First-principles data

r2SCAN meta-GGA run on MnP-type FeP finished: bulk modulus B = 170 GPa; vs measured: bulk modulus = 205 GPa (MnP-type orthorhombic, high-pressure diffraction)
r2SCAN meta-GGA run on Ta-Nb compound TaNb (P4/nmm, #129) finished: bulk modulus B = 190 GPa
r2SCAN meta-GGA run on Na15CuMo8O32 (sodium copper molybdenum oxide) (R-3m, #166) finished: bulk modulus B = 62 GPa
r2SCAN meta-GGA run on W-Mn-Pb compound WMn4Pb4 (C2/m, #12) finished: bulk modulus B = 49 GPa
r2SCAN meta-GGA run on Ba3MgO8Si2 (P-3m1, #164) finished: bulk modulus B = 103 GPa
r2SCAN meta-GGA run on Ca-Pd compound CaPd7 (P6_3/mmc, #194) finished: bulk modulus B = 145 GPa
r2SCAN meta-GGA run on F2O12Y8 (Cm, #8) finished: bulk modulus B = 150 GPa
r2SCAN+rVV10 run on Zr2N (zirconium nitride) (I4_1/amd, #141) finished: bulk modulus B = 173 GPa
r2SCAN meta-GGA run on K4In2O5 (potassium indium oxide) (P2_1/c, #14) finished: bulk modulus B = 34 GPa
DFT (PBEsol) run on Mn15Ni47BeB (manganese nickel beryllium boride) (Imm2, #44) finished: bulk modulus B = 206 GPa
r2SCAN meta-GGA run on H2ISc (P-3m1, #164) finished: bulk modulus B = 30 GPa
r2SCAN meta-GGA run on Ag2HfO3 (silver hafnium oxide) (P6_3/mcm, #193) finished: bulk modulus B = 109 GPa
r2SCAN meta-GGA run on Ti2Pt2AlSb (I-42d) finished: bulk modulus B = 151 GPa
r2SCAN+rVV10 run on HgBeS2 (mercury beryllium sulfide) (I-42d, #122) finished: bulk modulus B = 79 GPa
r2SCAN meta-GGA run on HfZr2C2Te (P63/mmc) finished: bulk modulus B = 168 GPa
r2SCAN+rVV10 run on Rb4AsBr3 (P21) finished: bulk modulus B = 12 GPa
r2SCAN+rVV10 run on O3SbTl (R3m, #160) finished: bulk modulus B = 140 GPa
r2SCAN meta-GGA run on Li4GaAl3O8 (lithium gallium aluminum oxide) (P1, #1) finished: bulk modulus B = 99 GPa
r2SCAN+rVV10 run on Li2O6SnTe (Pnn2, #34) finished: bulk modulus B = 114 GPa
r2SCAN meta-GGA run on LiLa6Al3Se14 (lithium lanthanum aluminum selenide) (P3, #143) finished: bulk modulus B = 50 GPa
DFT (PBEsol) run on CsTi6O6N3 (P-31m) finished: bulk modulus B = 87 GPa
r2SCAN+rVV10 run on W7MoSe16 (tungsten molybdenum selenide) (P-6m2, #187) finished: bulk modulus B = 52 GPa
r2SCAN meta-GGA run on AcGaThN2 (actinium gallium thorium nitride) (P2_1/m, #11) finished: bulk modulus B = 96 GPa
r2SCAN meta-GGA run on α-BaO8P2Zr finished: bulk modulus B = 61 GPa
DFT (PBEsol) run on Zr-Ti-Tc compound ZrTiTc (P3m1, #156) finished: bulk modulus B = 156 GPa
r2SCAN meta-GGA run on CoN (cobalt nitride) (P4_2/mnm, #136) finished: bulk modulus B = 172 GPa
r2SCAN+rVV10 run on B16O2RbSc7Ta2 (P2/m, #10) finished: bulk modulus B = 201 GPa
r2SCAN meta-GGA run on BaIrGe3 (Cmmm) finished: bulk modulus B = 83 GPa
r2SCAN meta-GGA run on TiVGe (titanium vanadium germanide) (I4/mmm, #139) finished: bulk modulus B = 144 GPa
r2SCAN meta-GGA run on PrIrGe (praseodymium iridium germanide) (P4/nmm, #129) finished: bulk modulus B = 80 GPa
r2SCAN+rVV10 run on Na18LiSr2Mg19RhBi19 (P1) finished: bulk modulus B = 28 GPa
r2SCAN meta-GGA run on MnFeOsIr2 (I4mm) finished: bulk modulus B = 229 GPa